First-principles data

According to DFT-PBEsol, Ti3Nb3Ir2 in Pmm2 has a formation enthalpy of -0.54 eV/atom.
According to DFT-r2SCAN, In2BPSb2 in I-4m2 has a formation enthalpy of 0.10 eV/atom.
At the r2SCAN+rVV10+SOC level, ordered Hf0.25Ti0.75P in Pm-3m shows a formation enthalpy of -1.26 eV/atom.
At the DFT-PBEsol level, NaBeSb in P63/mmc shows a formation enthalpy of -0.16 eV/atom.
According to DFT (LDA), Li6SbO5I in F-43m has a formation enthalpy of -1.93 eV/atom.
According to DFT-r2SCAN, BeCd3SeTe3 in Cm has a formation enthalpy of -0.54 eV/atom.
According to PET-OMat-S (machine-learned potential), TiCu in Pmma (remark: doubtful: it relaxed to a cell whose proportions differ from the given one's by over 8%) has a formation enthalpy of -0.08 eV/atom. Experimentally, TiCu (P4/nmm) has a formation enthalpy of -22.2 kJ/mol, or -0.115 eV/atom (powder, calorimetry).
At the DFT-PBEsol level, Zr3Ga in Pm-3n shows a formation enthalpy of -0.34 eV/atom.
At the DFT-PBEsol level, K2Rb2SeSO6 in P3m1 shows a formation enthalpy of -1.65 eV/atom.
At the DFT-r2SCAN level, TaCo2Cu in P4/mmm shows a formation enthalpy of -0.02 eV/atom.
At the DFT-r2SCAN level, MgRuSn in Pmmm shows a formation enthalpy of -0.15 eV/atom.
At the r2SCAN+D4 level, AlB3AsSb3 in Pmm2 shows a formation enthalpy of 0.19 eV/atom.
At the RPA@PBEsol level, 1T-molybdenum ditelluride in P-3m1 (remark: doubtful: it includes the strain energy of another functional's geometry) shows a formation enthalpy of -0.14 eV/atom. In experiments on MoTe2 (P21/m), the formation enthalpy is -84 kJ/mol (powder, 298.15 K, quoted from O'Hare and Hope).
According to DFT (LDA), ordered Nb2Si0.5Ge0.5C in P-6m2 (remark: doubtful: it includes the strain energy of another functional's geometry) has a formation enthalpy of -0.64 eV/atom.
According to DFT-PBEsol, FrCs4HBr4 in I4/m has a formation enthalpy of -1.53 eV/atom.
According to DFT-HSE06, Zr2NbVN4 in Pmm2 has a formation enthalpy of -1.39 eV/atom.
According to DFT-PBEsol, Cu2GaAlOSe3 in P1 has a formation enthalpy of -0.72 eV/atom.
According to SevenNet-0+D3(BJ) (machine-learned potential), KGaGe in P63/mmc has a formation enthalpy of -0.23 eV/atom.
According to DFT-r2SCAN, AgBiSBr2 in Cmcm has a formation enthalpy of -0.64 eV/atom.
According to DFT-r2SCAN, Zr2CuSb3 in P-4m2 has a formation enthalpy of -0.53 eV/atom.
At the DFT-r2SCAN level, ordered SrScIn0.75Ga0.25 in I4mm shows a formation enthalpy of -0.45 eV/atom.
According to r2SCAN+D3(BJ), ordered In0.5Ga0.5Se0.75Te0.25 in Cm has a formation enthalpy of -0.59 eV/atom.
At the DFT (LDA) level, Ca2Se3 in I41md shows a formation enthalpy of -1.52 eV/atom.
At the DFT-PBEsol level, CdHg6Se5Te2 in R3m shows a formation enthalpy of -0.22 eV/atom.
According to DFT-r2SCAN, InGa4AsN3Sb in Cm has a formation enthalpy of -0.13 eV/atom.
According to DFT-PBEsol, YNiGe in P4/nmm has a formation enthalpy of -0.80 eV/atom.
According to DFT-PBEsol, ordered Cd0.4Zn0.6Se0.2Te0.8 in R3m has a formation enthalpy of -0.42 eV/atom.
At the DFT-HSE06 level, TiIrCoAl in F-43m shows a formation enthalpy of -1.05 eV/atom.
At the DFT-PBEsol level, Ba4Zn2Bi3P in Cm shows a formation enthalpy of -0.79 eV/atom.
At the PET-OMAD-S (machine-learned potential) level, Ca4Zn in I4/m shows a formation enthalpy of -0.07 eV/atom.
According to DFT-HSE06, spinel CdIn2O4 in Fd-3m has a formation enthalpy of -1.50 eV/atom.
At the DFT-HSE06 level, ScTaMo4 in F-43m shows a formation enthalpy of -0.03 eV/atom.